Simulation summary

Mg2Cd (I4/mmm) was studied in r2SCAN, for the best-conducting or the mean polarisation, where its lowest plasmon energy for the most conductive or the average polarisation equals 9.34 eV.

Within r2SCAN+rVV10, GaSe (gallium monoselenide) (P-6m2) is found to have a V/N of 24.6 Å³ per atom. In experiments on it, the volume is 24.14 Å³/atom (diffraction).

BaTl3Ge (I4mm) was studied in DFT-PBEsol, where its density ρ equals 9.15 g/cm³ and its DOS at EF equals 0.34 per eV per atom.

Within DFT-PBE, Pt2GaAl2 (P-3m1) is found to have a density ρ of 10.34 g/cm³, a ΔE vs. competing phases of 23 meV/atom, a cohesive energy of 4.96 eV per atom and a DOS at EF of 0.18 per eV per atom.

Cs2S2O7 (caesium disulfate) (P1) (gap: HSE06, wavelength: 589, thickness: 500) was studied in PBEsol with independent particles and HSE06's gap, where absorption reaches 1 per μm, where its photon energy at which the absorption coefficient reaches 1 μm⁻¹ equals 8.04 eV.

ordered In0.25Al0.75Sb (I-42m) was studied in r2SCAN+rVV10, where its maximum eigenvalue of the hole effective-mass tensor equals 0.38 m_0, its energy separation to the next band at the valence band maximum equals 0.00 eV, its closest approach in energy of the next band to the lowest conduction band in the vicinity of the CBM equals 0.19 eV, its minimum energy spacing between the highest and second-highest valence bands near the band edge equals 0.00 eV, its energy of the lowest opposite-spin conduction state above the conduction band minimum equals 0.00 eV and its depth of the highest opposite-spin valence state below the valence band maximum equals 0.00 eV.

MgCuGe (P4/nmm) was studied in isotropic Eliashberg theory in r2SCAN, where its superconducting transition temperature from isotropic Eliashberg theory equals 0.0 K.

Within r2SCAN, for the best-conducting or the mean polarisation, TaS3 (tantalum trisulphide) (P2_1/m) is found to have a lowest plasmon energy for the most conductive or the average polarisation of 2.92 eV.

Within DFT-HSE06, AuScO2 (P6_3/mmc) is found to have a calculated Eg of 2.97 eV.

Within r2SCAN, of the electrons alone, at long wavelengths, Rb3NbO4 (Pmn21) is found to have an optical refractive index of 1.572 and a n_max − n_min of 0.013.

Within r2SCAN+D3, Hg(NH2)Cl (mercury amide chloride) (Pmma) is found to have a heat of formation of -0.45 eV per atom.

Within r2SCAN+D4, HfTe4Cl6 (P-1) is found to have a Vzz(Cl) of 6.23 10²¹ V/m², a Cl quadrupolar asymmetry parameter ηQ of 0.65, a ³⁵Cl nuclear quadrupole resonance frequency of 6.57 MHz and a CQ(³⁵Cl) of 12.30 MHz.